Computed values

When trigonal indium gallium nitride In3GaN4 (space group P3m1) is calculated with GFN1-xTB (tight binding), the volume is 16.1 Å³/atom.
When orthorhombic lithium scandium vanadium oxide LiScVO4 (space group Imma) is calculated with PBE+U, the volume is 11.4 Å³/atom.
We ran PBE on trigonal magnesium zinc oxide Mg2ZnO3 (space group P-3m1) (+2% strain applied along the [0001] axis) and found that its volume is 9.9 Å³/atom.
Measurements on AuIn2 (Fm-3m) find a volume of 22.91 Å³/atom (diffraction). When cubic AuIn2 intermetallic (space group Fm-3m) is calculated with PBEsol, the volume is 23.1 Å³/atom.
When GeO2 (P42/mnm) is measured, the volume is 9.26 Å³/atom (diffraction). When ideal beta-cristobalite germanium oxide is calculated with PBEsol, the volume is 20.9 Å³/atom.
We ran AM05 on HfTi3O8 (space group Immm) (+1.5% biaxial strain in the (001) plane) and found that its volume is 11.1 Å³/atom.
We ran SCAN on cubic perovskite caesium calcium fluoride (space group Pm-3m) and found that its volume is 18.3 Å³/atom.
When hexagonal InSn intermetallic (space group P63/mmc) is calculated with PBE+D3(BJ), the volume is 29.1 Å³/atom.
When orthorhombic MnCoNi2 intermetallic (space group Pmmm) (+0.5% strain applied along the [001] axis) is calculated with MEAM (force field), the volume is 11.3 Å³/atom.
When tetragonal Mg2SSe (space group P-4m2) is calculated with MACE-MPA-0 (machine-learned potential), the volume is 25.3 Å³/atom.
When trigonal Nb4S3Se5 (space group P3m1) (under biaxial strain of +3% in the (0001) plane) is calculated with PBE+D3(BJ), the volume is 20.6 Å³/atom.
We ran PET-MAD-S 1.6 (machine-learned potential) on rhombohedral dititanium carbide (space group R-3m) and found that its volume is 13.3 Å³/atom.
We ran PBE on orthorhombic Nb2WMo intermetallic (space group Cmm2) (-0.8% strain applied along the [100] axis) and found that its volume is 16.9 Å³/atom.
When monoclinic ZrSi2N4 (space group Pm) (-2% strain applied along the [100] axis) is calculated with PBE, the volume is 12.3 Å³/atom.
We ran PBEsol on orthorhombic Ru2Rh intermetallic (space group Cmcm) (-0.8% strain applied along the [100] axis) and found that its volume is 13.3 Å³/atom.
We ran SevenNet-l3i5 (machine-learned potential) on monoclinic Li4YSbO6 (space group C2) and found that its volume is 10.7 Å³/atom.
Experiment gives unstrained MnO2 (P42/mnm) a volume of 9.24 Å³/atom (diffraction). When beta-manganese(IV) oxide (under biaxial strain of +1.2% in the (001) plane) is calculated with MACE-MPA-0 (machine-learned potential), the volume is 10.0 Å³/atom.
We ran PBE on Ag2InSn (space group P-6m2) (+0.75% uniaxial strain along [0001]) and found that its volume is 22.2 Å³/atom.
We ran PET-OMAD-S (machine-learned potential) on trigonal Zr2Mo3C3Sn2 (space group P3m1) and found that its volume is 17.7 Å³/atom.
As measured, InTe (Fm-3m) at ambient pressure has a volume of 29.22 Å³/atom (diffraction). We ran PBE on cubic indium(II) telluride (space group Fm-3m) (external pressure of 4.5 GPa) and found that its volume is 28.4 Å³/atom.
When trigonal Ga2NAs (space group P3m1) is calculated with PBE, the volume is 17.4 Å³/atom.
When cubic barium silver antimonide Ba2AgSb (space group Fm-3m) (under biaxial strain of +1% in the (110) plane) is calculated with PBE+D3(BJ), the volume is 35.4 Å³/atom.
When rhombohedral Sn3SiGe4 (space group R3) is calculated with MACE-MPA-0 (machine-learned potential), the volume is 25.2 Å³/atom.
Experiment gives LiFePO4 (Pnma) a volume of 10.41 Å³/atom (293 K, diffraction). We ran PBE+U on olivine lithium ferrophosphate and found that its volume is 10.8 Å³/atom.